## NaCl-type BaS
GGA-PBEsol results
unit-cell edge length a: 6.332 angstrom
experiment: a = 6.37 Å (rocksalt, 298 K)

## rock-salt RbI
HSE06+D3 results
B0: 13 GPa
experiment: bulk modulus = 10.48 GPa (rocksalt, 298 K, isothermal, from compiled elastic constants)

## CaV2O6 in C2/m
GGA-PBEsol results
formation energy: -2.7 eV/atom
experiment: formation enthalpy = -2330 kJ/mol (298 K)

## NaBaP3O9 in P212121
PBE0 results
unit-cell edge length a: 5.852 angstrom
unit cell dimension b: 11.152 angstrom
unit-cell edge length c: 12.368 angstrom
experiment: a = 5.785, b = 11.055, c = 12.278 Å (diffraction, on the paper's own axes)

## stibnite Sb2S3
GGA-PBEsol results
formation energy: -0.3 eV/atom
experiment: formation enthalpy = -36 kcal/mol (298 K)

## perovskite GdMnO3
PBE+U results
magnetization M: 0.6 μB per atom

## Au in Fm-3m
r²SCAN results
elastic stiffness constant C33: 169 GPa
elastic stiffness constant C44: 26.3 GPa
elastic stiffness constant C66: 26.3 GPa
experiment: C44 = 42.2 GPa (fcc)

## RbH2PO4 in I-42d
HSE06+D3 results
computed minimum vertical gap between the valence and conduction bands: 7.50 eV

## RbAg2SbS4 in P3221
GGA-PBEsol results
computed band gap: 0.5 eV

## BiO(IO3) in Pca21
LAK results
unit-cell edge length a: 5.771 angstrom
unit cell dimension b: 11.234 angstrom
unit-cell edge length c: 5.850 angstrom
experiment: a = 5.658, b = 11.039, c = 5.748 Å (296 K, diffraction, on the paper's own axes)

## Pb4(BO3)2(SO4) in P21/c
HSE06+D3 results
unit-cell edge length a: 6.940 angstrom
unit cell dimension b: 15.802 angstrom
unit-cell edge length c: 9.518 angstrom
lattice parameter β: 110.31 degrees

## TlPbI3 in Cmcm
revTPSS results
unit-cell edge length a: 4.644 angstrom
unit cell dimension b: 15.159 angstrom
unit-cell edge length c: 11.850 angstrom
experiment: a = 4.625, b = 14.885, c = 11.857 Å (diffraction, on the paper's own axes)

## rock-salt RbCl in Fm-3m
r2SCAN+rVV10 results
remark: without LO-TO splitting
highest Γ-point phonon frequency: 127 cm^-1
experiment: RbCl (Fm-3m): highest zone-centre phonon = 118 cm⁻¹ (film, far-infrared transmission)

## beta-FeB in Pnma
HSE06+D3 results
formation energy: -0.2 eV/atom
experiment: formation enthalpy = -71.2 kJ/mol (powder, 298 K)

## RbAuI3 in C2/m
MS2 results
formation energy: -0.7 eV/atom

## B2 CsBr
revPBE+D3 results
ε∞: 2.92
experiment: electronic permittivity = 2.83 (low temperature)